Simulation summary

We ran DFT (LDA) on MgGeN2 (magnesium germanium nitride) (I-42d) and found that its computed band gap is 2.99 eV. Measurements on MgGeN2 (Pna21) find a band gap of 4.28 eV (film, optical transmittance). When rock-salt strontium selenide (Fm-3m) (+1% (001) biaxial strain) is calculated with DFT-PBEsol, the computed band gap is 2.06 eV. As measured, unstrained SrSe (NaCl type, Fm-3m) has a band gap of 3.81 eV (single crystal, 2 K, indirect, X conduction band to Γ valence band). We ran PBE+D3 on ZnSnO2 (P4mm) and found that its computed band gap is 1.49 eV. We ran DFT-r2SCAN on WZ indium phosphide and found that its computed band gap is 1.17 eV. Experiment gives InP (P63mc) a band gap of 1.42 eV (nanostructure, 300 K, photoluminescence). When VNbLi2O6 (R3) (same cell size and shape as Li2NbBiO6) is calculated with DFT-r2SCAN, the computed band gap is 3.15 eV. We ran PBEsol+D3(BJ) on HgPbS2 (R-3m) and found that its computed band gap is 0.00 eV. When AgTaO3 (silver tantalate) (Pm-3m) (+4.5% (001) biaxial strain) is calculated with HSEsol, the computed band gap is 3.05 eV. When SnSiGe2 (P3m1) (+3% biaxial strain in the (0001) plane) is calculated with rVV10, the computed band gap is 0.00 eV. When Ga2Sc3N5 (C2/m) is calculated with DFT (LDA), the computed band gap is 0.74 eV. When GaInSc2O6 (R3) is calculated with DFT-PBE, the computed band gap is 3.33 eV. When AlGa2P3 (P3m1) (-1% (11-20) biaxial strain) is calculated with PBE0@PBE, the computed band gap is 2.82 eV. We ran DFT-PBEsol on Ca2Cd6SiGe (P4mm) (-0.8% uniaxial strain along [001]) and found that its computed band gap is 0.00 eV. We ran DFT-PBEsol on ZrSiO4 (zirconium silicate) (F-43m) and found that its computed band gap is 5.01 eV. Experiment gives ZrSiO4 (amorphous) a band gap of 6.0 eV. We ran DFT-HSE06 on RuZrSr2O6 (P4/mmm) (remark: not the ground state) and found that its computed band gap is 0.00 eV. We ran GW (G0W0 from PBE) on CoSbS (P213) (-2.4% biaxial strain in the (001) plane) and found that its computed band gap is 0.78 eV. Experimentally, unstrained CoSbS (Pbca) has a band gap of 0.69 eV (polycrystal, Arrhenius slope of the intrinsic resistivity above 700 K). We ran vdW-DF-C09 on HgMgSe2 (R3m) (-0.8% (0001) biaxial strain) and found that its computed band gap is 0.40 eV. When a sheet of Sn2GeSe6 is calculated with HSE06@PBE, the computed band gap is 1.05 eV. When Ga2InScO6 (P-3m1) is calculated with revTPSS, the computed band gap is 2.27 eV. We ran DFT-r2SCAN on Ni3Pt3Fe2 (Pmmm) and found that its computed band gap is 0.00 eV. We ran DFT-PBE on In8SeSTe6 (Cmm2) (remark: doubtful: the gap is so narrow that the bands may be crossed or inverted) and found that its computed band gap is 0.03 eV. When MoOS (P4/nmm) (same cell size and shape as ZrOS) is calculated with DFT-PBE, the computed band gap is 0.00 eV. We ran DFT-r2SCAN on WO3 (tungsten trioxide) (P4/nmm) (at 8 gigapascals) and found that its computed band gap is 0.95 eV. As measured, WO3 (P21/c) at ambient pressure has a band gap of 2.62 eV. We ran DFT-r2SCAN on Pb2CdFeO4 (Pmmm) and found that its computed band gap is 0.00 eV. We ran DFT-r2SCAN on Mn3NiLi2O8 (R-3m) (+1% (0001) biaxial strain) (remark: not the ground state) and found that its computed band gap is 0.74 eV.